First-principles data

ScZrRuCo [P4mm], +2.4% biaxial strain in the (100) plane, other dimensions held
functional: TPSS
calculated band gap: 0.00 eV

tetragonal silver copper indium sulfide AgCu₂InS₄ [#121]
functional: LDA
remark: doubtful: it includes the strain energy of another functional's geometry
formation energy: -0.40 eV per atom

fcc copper, +2% uniaxial strain along [110]
functional: r2SCAN
volume: 11.5 Å³ per atom
observed: unstrained Cu (Fm-3m): volume 11.79 Å³/atom (293 K, diffraction)

Hf3GeO8 [Immm]
functional: HSE06
calculated band gap: 3.98 eV

tetragonal V-Pd-Cu compound VPd₂Cu [#123]
functional: PBEsol
formation energy: -0.20 eV per atom

SrMgAg [I4/mmm]
functional: PBEsol
lowest optical phonon at the zone centre (negative if imaginary): 69.55 cm⁻¹
resistivity from phonons at 300 K (in the basal plane): 11.34 μΩ cm
resistivity from phonons at 300 K (along c): 28.31 μΩ cm
electron-phonon coupling constant λ: 0.280
electrons' mean free path at 300 K: 11.54 nm

B2 VRu [#221], +1.5% uniaxial strain along [111]
functional: GW (G0W0@PBEsol)
calculated band gap: 0.00 eV
observed: unstrained VRu (CsCl type, Pm-3m): band gap 0 eV (a metal, no gap)

tetragonal yttrium tin antimonide YSnSb₂ [#123]
functional: vdW-DF2
density of states within about 0.4 eV of the Fermi level: 0.622 states/eV per atom

hexagonal scandium disilicide [#191], on the lattice of YSi2
functional: r2SCAN
lowest optical phonon at the zone centre (negative if imaginary): 40.48 cm⁻¹

orthorhombic Au-Cu-In-Sn compound AuCu₄InSn₂ [#25]
functional: LDA
density of states within about 0.4 eV of the Fermi level: 0.396 states/eV per atom

monoclinic ordered AgScS₁.₅Se₀.₅ [#5], -2% biaxial strain in the (001) plane
functional: mBEEF
calculated smallest direct gap: 2.413 eV

SrCuH4 [I4/mcm]
functional: HSE06
formation energy: -0.03 eV per atom

cubic hafnium platinum silicide HfPtSi [#216], -2% uniaxial strain along [001]
functional: PET-MAD-S 1.6 (machine-learned potential)
energy relative to the unstrained cell: 3.574 meV/atom
uniaxial stress, positive in tension: -3.114 GPa

CdZn2SSe2 [I-4m2]
functional: PET-OMAD-S (machine-learned potential)
remark: without LO-TO splitting
highest zone-center phonon frequency: 283 cm⁻¹

tetragonal titanium indium antimonide TiInSb [#129]
functional: PET-OMat-S (machine-learned potential)
shear modulus (Hill average): 20.52 GPa
Young's modulus (Hill average): 56.46 GPa
elastic constant C11: 94.73 GPa
elastic constant C12: 91.35 GPa
elastic constant C13: 44.19 GPa
elastic constant C33: 134.6 GPa

monoclinic Nb-Cr compound Nb₆Cr [#12]
functional: HSE06
density of states within about 0.2 eV of the Fermi level: 0.907 states/eV per atom

Pd2Cu2InSn [I4mm], -0.8% biaxial strain in the (110) plane
functional: vdW-DF-cx
density of states within about 0.2 eV of the Fermi level: 0.414 states/eV per atom

BaPtSe [P63/mmc]
functional: PET-OMAD-S (machine-learned potential)
bulk modulus: 69 GPa

rhombohedral Y-Sc compound YSc₂ [#166]
functional: PBEsol
resistivity at 300 K: 61.3 μΩ cm

eta-trimanganese dinitride, +3% biaxial strain in the (001) plane, other dimensions held
functional: AM05
net magnetic moment: 0.00 μB per atom

cubic yttrium aluminum fluoride YAlF₆ [#225]
functional: AM05
mean electronic relative permittivity: 1.954
long-wavelength refractive index (mean over directions): 1.398
birefringence (extraordinary less ordinary index): 0.000

monoclinic Cd-Zn-Al compound CdZn₄Al₂ [#12]
functional: LDA
remark: doubtful
density of states within about 0.2 eV of the Fermi level: 0.329 states/eV per atom

hexagonal Pt-Pd compound PtPd [#187]
functional: HSE12
calculated band gap: 0.00 eV

Sr2Zn2In2GaSn3 [C2]
functional: rev-vdW-DF2
density of states within about 0.2 eV of the Fermi level: 0.309 states/eV per atom